Computed values

Li3AuSe2 [Ibam]
functional: HSE
enthalpy of formation: -1.1 eV per atom

RbK(IO3)2 [R3]
functional: r²SCAN
enthalpy of formation: -1.0 eV per atom

Pd₃Ag₅Cd₈ [No. 221]
functional: r²SCAN
enthalpy of formation: -0.2 eV per atom

RaZrS3 [I4/mcm]
functional: r2SCAN+rVV10
enthalpy of formation: -2.1 eV per atom

LuPt₂Zn₃ [No. 191]
functional: r²SCAN
enthalpy of formation: -0.8 eV per atom

PdPtBi4 [P4/mmm]
functional: r2SCAN+rVV10
enthalpy of formation: -0.2 eV per atom

VCoP [Pnma]
functional: GGA-PBEsol
enthalpy of formation: -0.9 eV per atom

RbBe2(BO3)F2 [R32]
functional: r²SCAN
enthalpy of formation: -3.0 eV per atom

NaNbN₂ [No. 166]
functional: r²SCAN
enthalpy of formation: -1.0 eV per atom

GaO(OH) (gallium oxyhydroxide) [No. 160]
functional: r2SCAN+D4
enthalpy of formation: -1.7 eV per atom
measured: GaO(OH) (Pnma): formation enthalpy = -705.1 kJ/mol (powder, from solubility measurements and heat-capacity entropy)

TiMo₂Ga [No. 225]
functional: DFT-LDA
enthalpy of formation: 0.0 eV per atom

La₂YTh [No. 123]
functional: GGA-PBEsol
enthalpy of formation: 0.1 eV per atom

TlAgSnTe₂ [No. 12]
functional: r2SCAN+rVV10
enthalpy of formation: -0.2 eV per atom

ordered In₀.₅Al₀.₅Se [No. 160]
functional: r2SCAN+rVV10
enthalpy of formation: -0.7 eV per atom

C₄H₂N₂S₂ [No. 2]
functional: HSE06+D3
enthalpy of formation: 0.2 eV per atom

ZnGeSbP [No. 9]
functional: r2SCAN+rVV10
enthalpy of formation: -0.1 eV per atom

TaO [Fm-3m]
functional: r²SCAN
enthalpy of formation: -1.0 eV per atom

ReSeS (rhenium sulfide selenide) [No. 2]
functional: r2SCAN+rVV10
enthalpy of formation: -0.6 eV per atom

Th₂PtAg₂Hg [No. 187]
functional: r²SCAN
enthalpy of formation: -0.5 eV per atom

Cs₂GeP₂O₇ [No. 32]
functional: r²SCAN
enthalpy of formation: -2.2 eV per atom

LaCuOS (lanthanum copper oxysulfide) [No. 129]
functional: r²SCAN
enthalpy of formation: -2.3 eV per atom

KNaSO₄ [No. 156]
functional: r²SCAN
enthalpy of formation: -2.0 eV per atom

Li₂ZrF₆ (lithium hexafluorozirconate) [No. 15]
functional: r²SCAN
enthalpy of formation: -3.7 eV per atom

Li₂Ni₅FeO₈ [No. 65]
functional: r2SCAN+U
enthalpy of formation: -1.5 eV per atom